{"formula": "Rb2Pu3O8(TeO3)2", "sg": "P-1", "xc": "DFT (r2SCAN)", "calculated min. direct gap [eV]": 1.18, "calculated electronic band gap E_g with SOC included [eV]": 1.06}
{"formula": "rhombohedral Rb₂HI", "sg": "R3̄m, No. 166", "xc": "hybrid DFT (HSE06)", "calculated min. direct gap [eV]": 4.52, "calculated electronic band gap E_g with SOC included [eV]": 4.42, "calculated minimum direct band gap with spin-orbit coupling [eV]": 4.45}
{"formula": "rhombohedral Cr₈FeCo₂CuS₁₆", "sg": "R3m, No. 160", "xc": "DFT (r2SCAN)", "calculated min. direct gap [eV]": 0.50}
{"formula": "NiSn3F9", "sg": "Cc", "xc": "hybrid DFT (HSE06)", "calculated min. direct gap [eV]": 1.62, "calculated electronic band gap E_g with SOC included [eV]": 1.47}
{"formula": "Ba2PuO5(OH)", "sg": "P1", "xc": "hybrid DFT (HSE06)", "calculated min. direct gap [eV]": 3.21}
{"formula": "rhombohedral Ga₄ZnAs₄S", "sg": "R3m, No. 160", "xc": "GW (G₀W₀@r2SCAN)", "calculated min. direct gap [eV]": 1.55, "quasiparticle renormalization factor Z at the VBM": 0.78, "Z(CBM)": 0.79, "calculated electronic band gap E_g with SOC included [eV]": 1.45, "calculated minimum direct band gap with spin-orbit coupling [eV]": 1.45}
{"formula": "trigonal PbLu₂At₂", "sg": "P3̄m1, No. 164", "xc": "hybrid DFT (HSE06)", "calculated min. direct gap [eV]": 1.14, "calculated electronic band gap E_g with SOC included [eV]": 0.00}
{"formula": "monoclinic PuThBa₂S₆", "sg": "P2₁/c, No. 14", "xc": "hybrid DFT (HSE06)", "calculated min. direct gap [eV]": 2.01}
{"formula": "Rb3Eu(BO3)2", "sg": "Pnnm", "xc": "DFT (r2SCAN)", "calculated min. direct gap [eV]": 0.27}
{"formula": "monoclinic AlNa₃Se₃", "sg": "P2₁/c, No. 14", "xc": "hybrid DFT (HSE06)", "calculated min. direct gap [eV]": 3.65, "calculated electronic band gap E_g with SOC included [eV]": 3.47}
{"formula": "cubic PaFrO₃", "sg": "Pm3̄m, No. 221", "xc": "hybrid DFT (HSE06)", "calculated min. direct gap [eV]": 4.65, "calculated electronic band gap E_g with SOC included [eV]": 3.69, "calculated minimum direct band gap with spin-orbit coupling [eV]": 4.10}
{"formula": "rhombohedral SnCu₄P₁₀", "sg": "R3m, No. 160", "xc": "DFT (r2SCAN)", "calculated min. direct gap [eV]": 1.00, "calculated electronic band gap E_g with SOC included [eV]": 0.59}
{"formula": "Ca2TiSiO6", "sg": "Fm-3m", "xc": "hybrid DFT (HSE06)", "calculated min. direct gap [eV]": 4.08, "calculated electronic band gap E_g with SOC included [eV]": 4.06}
{"formula": "SiAsH", "sg": "Pm", "xc": "hybrid DFT (HSE06)", "calculated min. direct gap [eV]": 2.50, "calculated electronic band gap E_g with SOC included [eV]": 2.20}
{"formula": "TaO2F", "sg": "Imma", "experiment": "TaO2F (perovskite-type with empty A site, Pm-3m): band gap = 4.1 eV (powder, diffuse reflectance)", "xc": "hybrid DFT (HSE06)", "calculated min. direct gap [eV]": 4.09, "calculated electronic band gap E_g with SOC included [eV]": 3.97, "calculated minimum direct band gap with spin-orbit coupling [eV]": 3.97}
{"formula": "orthorhombic MnBiSe₂Br", "sg": "Pnma, No. 62", "xc": "hybrid DFT (HSE06)", "calculated min. direct gap [eV]": 2.45, "calculated electronic band gap E_g with SOC included [eV]": 1.60}